Calculated properties

Compound  Space group  Case  Functional  Remark  Result  observed
Cd2AsCl  R3m, no. 160  -  LDA  doubtful: the cell is unstable against strain in DFT  G_VRH 9.29 GPa; Young's modulus (Voigt–Reuss–Hill average) 25.74 GPa; stiffness matrix element C11 80.37 GPa; stiffness matrix element C12 52.65 GPa; stiffness matrix element C13 21.16 GPa; stiffness matrix element C33 35.59 GPa  -
LaBi2Pb  P4/mmm, no. 123  -  WC  -  DOS near EF (about ±0.2 eV) 0.609 states/eV per atom; average vF 6.518 10⁵ m/s  -
ordered W0.5Mo0.5  Cmmm, no. 65  +2.4% biaxial strain in the (100) plane  r²SCAN  -  lowest ω_opt(Γ) (< 0 if imaginary) 139.0 cm-1  -
GaBP2  R3m, no. 160  -  GGA-PBEsol  -  formation enthalpy -0.16 eV atom⁻¹  -
TlBiI4  Cmmm, no. 65  -  GLLB-SC  -  computed Eg^dir 1.889 eV  -
3R-tantalum disulphide  -  -  PBE+D3(BJ)  -  ρ_calc 7.246 g/cm³; ⟨dNN⟩ 2.468 Å; length of lattice vector a 3.301 Å; unit cell dimension c 17.85 Å; mean distance between the tantalum site and the 6 closest atoms 2.469 Å  a = 3.32, c = 17.94 Å (3-layer polytype, powder X-ray diffraction); TaS2 (hexagonal, P63/mmc): density 6.86 g/cm³
bismuth antimonide  F-43m, no. 216  -  MACE-MPA-0 (machine-learned potential)  -  V/N 46.2 Å^3/atom  -
TiV2NbO8  Cmmm, no. 65  +1.2% biaxial strain in the (100) plane  GGA-PBEsol  -  DOS near EF (about ±0.4 eV) 0.456 states/eV per atom; spin polarisation in the vicinity of the Fermi level 89.28 %; largest single-site spin moment (m_max) 1.051 μ_B; strain energy 4.984 meV atom⁻¹; average in-plane stress (tensile positive) 6.334 GPa  -
SrPbGe2O6  P4/mmm, no. 123  +0.75% uniaxial strain along [001]  GGA-PBEsol  -  DOS near EF (about ±0.2 eV) 0.011 states/eV per atom; strain energy 0.406 meV atom⁻¹; longitudinal stress in uniaxial tension (+) or compression (−) 1.678 GPa  -
NaScBi2Sb2  Amm2, no. 38  -  r²SCAN  -  formation enthalpy -0.36 eV atom⁻¹  -
LuYAl2O6  P4/mmm  at 3 GPa  LAK  -  electron band mass 0.48 mₑ  -
orthorhombic chromium monoboride  -  -2% uniaxial strain along [010]  r²SCAN  -  distance from boron to the furthest atom in its first coordination sphere 1.766 Å; average strain perpendicular to the loading direction 0.461 %  -
W2Nb2STe7  Cm  -  GGA-PBE  doubtful  DOS near EF (about ±0.4 eV) 0.511 states/eV per atom  -
lithium bisulfide  Pmc21, no. 26  -1% uniaxial strain along [010]  HSE06@PBE  -  computed Eg^dir 4.567 eV  -
TiW2NbO8  Pmmm, no. 47  +3% uniaxial strain along [010]  MACE-MPA-0 (machine-learned potential)  doubtful: it relaxed to a cell whose proportions differ from the given one's by over 8%  V/N 12.3 Å^3/atom  -
AuCuV2Se4  P-6m2  -  GGA-PBEsol  -  DOS near EF (about ±0.2 eV) 0.512 states/eV per atom  -
HfSi3CGe3  Pmm2, no. 25  -  GGA-PBEsol  -  formation enthalpy 0.10 eV atom⁻¹  -
corundum-type Ti2O3  R-3c  -  GGA-PBEsol  doubtful: it includes the strain energy of another functional's geometry  formation enthalpy -3.02 eV atom⁻¹  formation enthalpy -1521 kJ/mol, or -3.153 eV/atom (298 K, Kubaschewski thermochemical tables)
Tl3Cu5O4  C2, no. 5  -  GGA-PBE  -  electron band mass 1.11 mₑ  -
ordered In0.25Al0.5Ga0.25P0.25As0.75  Pm, no. 6  -  GGA-PBEsol  doubtful  hole effective mass mh* harmonically averaged over directions 0.171 mₑ  -
Hf2ZrGeO8  Pmm2  -  GGA-PBE  -  ρ_calc 8.022 g/cm³; ⟨dNN⟩ 2.020 Å; length of lattice vector a 3.532 Å; unit-cell parameter b 3.560 Å; unit cell dimension c 10.68 Å; mean distance between the germanium site and the 4 closest atoms 1.981 Å  -
MgHg3S3Se  R3m  -  PET-OMat-S (machine-learned potential)  -  bulk modulus B 48 GPa  -
B2SbP  P-4m2, no. 115  -  GW (G₀W₀@PBE)  -  computed electronic band gap 1.13 eV  -
ordered Zr0.25Ti0.75Si  Pm, no. 6  +3.6% biaxial strain in the (001) plane  LDA  -  DOS near EF (about ±0.2 eV) 0.333 states/eV per atom  -